r²SCAN gives Hf2 Mo1 (#12) a V/N of 19.7 A^3/atom.
WC predicts that Ge1 Hf2 (#140) ((110)-plane biaxial strain: +1.6%) (remark: doubtful) has a density of electronic states g(E) within roughly 0.2 eV on either side of the Fermi level of 0.424 states/eV per atom.
HSE06+D3 predicts that C6H7FO3 (P1) (remark: doubtful) has a harmonic average of the effective mass of holes over crystal directions of 8.235 m₀.
r2SCAN+rVV10 gives Cu1 Fe1 Pd3 (#63) a density of electronic states g(E) within roughly 0.2 eV on either side of the Fermi level of 0.451 states/eV per atom, a spin polarization P close to the Fermi level of -41.02 % and a maximum local spin moment of 3.505 μB.
PET-MAD-S 1.6 (machine-learned potential) gives Br5 Cl1 Cs2 Hf1 (#107) a GH of 6.17 GPa, an E_VRH of 15.71 GPa, a C11 of 21.50 GPa, a C12 of 4.90 GPa, a C13 of 8.22 GPa and a C33 of 18.32 GPa.
r²SCAN gives Ge7 Pb1 Se1 Te7 (#8) a V/N of 28.6 A^3/atom.
PET-OMat-S (machine-learned potential) predicts that Ge2 Ru6 Si1 (#189) (remark: without LO-TO splitting) has a maximum zone-center phonon frequency (no LO-TO splitting) of 333 cm^-1.
HSE gives Cu1 La1 Pd1 Zn1 (#160) ((0001)-plane biaxial strain: -1%) a V/N of 20.2 A^3/atom.
DFT-LDA predicts that Cr1 S1 (#194) (remark: not the ground state; doubtful: it relaxed to a cell whose proportions differ from the given one's by over 8%) has a formation energy per atom of -0.62 eV/atom. Experimentally, Cr1 S1 (phase not stated) has a formation enthalpy of -150.5 kJ/mol (298.15 K).
r²SCAN predicts that Al3 Pt2 (#194) (under an applied pressure of 6 GPa) has an a-axis length of 3.853 Å, a c lattice constant of 12.70 Å, a mass per unit volume of 9.584 g cm⁻³, an average nearest-neighbor distance of 2.481 Å, a min. Al–1NN distance of 2.446 Å and a first-shell Al bond distance (max.) of 2.709 Å. Measurements on Al3 Pt2 (phase not stated) at ambient pressure find a density of 9.862 g/cm³ (phase stable below 1794 K, X-ray).
DFT-LDA predicts that Ba1 Co1 Er2 O5 (#71) (remark: doubtful) has a magnetic moment per atom of 0.39 μB per atom.
HSE predicts that Co1 Pd2 Zn1 (#99) ((001)-plane biaxial strain: +0.75%) has a magnetic moment per atom of 0.60 μB per atom.
r²SCAN predicts that Ag1 Ba2 Pt3 Sn4 (#115) has a V/N of 24.7 A^3/atom.
r²SCAN gives Ag1 Ba1 Bi1 (#194) a V/N of 33.6 A^3/atom. Experiment gives it a volume of 32.17 Å³/atom (293 K, diffraction).
r²SCAN gives CoAl8 (I4/mmm) a V/N of 14.8 A^3/atom.
GGA-PBEsol gives Fe6 Ge6 Mn1 (#191) (uniaxial [11-20] strain of +2%) a V/N of 12.9 A^3/atom.